DFT results

monoclinic CF2OS in P21/c, monoclinic
functional: HSE06+D3(BJ)
remark: without LO-TO splitting
highest zone-center phonon: 1898 cm-1

orthorhombic ScGa3Al2N6 in C222, orthorhombic
functional: PBEsol
bulk modulus: 183 GPa

orthorhombic Mo2Co3Si4 in Imm2, orthorhombic, +2.4% (001) biaxial strain
functional: PBEsol
volume: 13.8 Å³/atom

cubic YNiSb in F-43m, cubic, -0.8% (001) biaxial strain
functional: PBEsol
remark: doubtful: the gap is so narrow that the bands may be inverted
electron effective mass: 0.77 m_e

trigonal Zr2O in P-3m1, trigonal
functional: PET-OMAD-S (machine-learned potential)
volume: 15.6 Å³/atom

H-phase Ti2AlN, uniaxially strained by -0.8% along [0001]
functional: rSCAN
density of states within about 0.2 eV of the Fermi level: 0.448 states/eV per atom

cubic lithium orthoantimonate in P-43n, cubic
functional: LDA
remark: doubtful: it includes the strain energy of another functional's geometry
formation energy: -1.91 eV/atom

TaSn3S8 in P-3m1
functional: rev-vdW-DF2
formation energy: -0.64 eV/atom

monoclinic Sc2TaNbN4O2 in Pm, monoclinic
functional: MACE-MPA-0 (machine-learned potential)
lowest optical phonon at the zone centre (negative if imaginary): 104.0 cm⁻¹

orthorhombic Ba2CdS3 in Pnma, orthorhombic, under +5.4% shear between [100] and [001]
functional: r2SCAN
calculated smallest direct gap: 2.551 eV

monoclinic Fe2Pd5 in C2/c, monoclinic
functional: PBEsol
magnetic moment: 1.13 μB/atom

Ru4Ni5 in I4/mmm
functional: WC
density of states within about 0.2 eV of the Fermi level: 1.520 states/eV per atom

hexagonal Mo3Ir2Ni in P-6m2, hexagonal
functional: HSE06
lowest optical phonon at the zone centre (negative if imaginary): 63.36 cm⁻¹

monoclinic CuV3O8 in C2/m, monoclinic, +0.5% (010) biaxial strain
functional: r2SCAN
remark: doubtful
volume: 12.2 Å³/atom

rhombohedral Ba2TlNbO6 in R-3, rhombohedral, uniaxially strained by +1.6% along [0001]
functional: MACE-MPA-0 (machine-learned potential)
energy relative to the unstrained cell: 1.627 meV/atom
uniaxial stress, positive in tension: 2.063 GPa

orthorhombic C2Cl4N3P in Cmcm, orthorhombic, +0.75% (010) biaxial strain
functional: HSE06+D3
volume: 20.8 Å³/atom

CuAuInAlTe4 in I-4, -1.6% biaxial strain in the (110) plane
functional: HSE06
calculated smallest direct gap: 0.743 eV
energy relative to the unstrained cell: 4.541 meV/atom
mean in-plane stress, positive in tension: -1.514 GPa

tetragonal CeCu2Pb2 in I4/mmm, tetragonal
functional: PBEsol+SOC
density of states within about 0.2 eV of the Fermi level: 2.073 states/eV per atom
largest spin moment on one atom: 0.788 μB
largest orbital moment on one atom, in size: 0.955 μB

rhombohedral HgZn4Te5 in R3m, rhombohedral, uniaxially strained by +1% along [0001]
functional: HSE06
calculated smallest direct gap: 1.224 eV

cubic Pu4SeS3 in Pm-3m, cubic, +2.4% (001) biaxial strain
functional: SevenNet-l3i5 (machine-learned potential)
volume: 23.7 Å³/atom

trigonal Fe6CN2 in P-31m, trigonal
functional: PBEsol+DMFT
calculated band gap: 0.00 eV

tetragonal Ca2Au4GaGe3 in P-4m2, tetragonal, uniaxially strained by +0.5% along [001]
functional: r2SCAN
volume: 20.4 Å³/atom

alpha-iron sesquioxide, pressure: 2.5 GPa
functional: r2SCAN
remark: doubtful: the run may have ended in a false, metastable or unconverged electronic or spin state
lattice constant a: 4.777 Å
lattice constant c: 13.11 Å
density: 6.143 g/cm³
mean distance to the nearest neighbour: 1.886 Å
shortest distance from O to its first shell of neighbours: 1.886 Å
longest distance from O to its first shell of neighbours: 1.952 Å
measured: Fe2O3 (R-3c) at ambient pressure: a = 5.042, c = 13.787 Å (295 K, powder XRD); Fe2O3 (hexagonal, R-3c) at ambient pressure: density 5.24 g/cm³

tetragonal NbFe2Ni5 in I4/mmm, tetragonal, lattice parameters set to CrFe2Ni5 values
functional: r2SCAN
remark: doubtful: it relaxed to a cell whose proportions differ from the given one's by over 8%
transverse speed of sound in a polycrystal: 2.959 km/s
elastic Debye temperature: 439.3 K